Calculated properties

1. Y3O4Br (Cmcm, No. 63), Br-site Cl, 1 in 4: HSE06 calculated widest band gap in the vicinity of the Fermi level 5.802 eV, calculated electronic gap between occupied and empty levels 5.802 eV
2. RuPtO4 (I4_1md, No. 109): PBEsol density of electronic states g(E) within roughly 0.4 eV on either side of the Fermi level 0.460 states/eV per atom
3. Ga4PAs3 (P-4m2, No. 115), P-site Si, 1 in 4: HSE06 calculated widest band gap in the vicinity of the Fermi level 1.536 eV, calculated electronic gap between occupied and empty levels 0.000 eV [experiment: Ga4PAs3 (alloy, F-43m): band gap 1.72 eV (film, photoluminescence)]
4. In2GaAlS6 (C2/c, No. 15): PET-OMAD-S (machine-learned potential) lowest optical phonon frequency at Γ (imaginary shown as negative) 42.02 cm^-1
5. AlB2-type yttrium diboride: r2SCAN+D3(BJ) E_f -0.7 eV per atom
6. Nb12Al13Co (P2/m, No. 10), far pair: HSE06 density of electronic states g(E) within roughly 0.4 eV on either side of the Fermi level 0.409 states/eV per atom
7. MnCoPtGa (F-43m, No. 216), (110) slab, 8.4 Å film: r2SCAN (remark: doubtful: it includes the strain energy of another functional's geometry) γ_surf 1.8 J m-2
8. BaRhIrSn2 (P4/nmm, No. 129): SevenNet-0 (machine-learned potential) E_f -0.6 eV per atom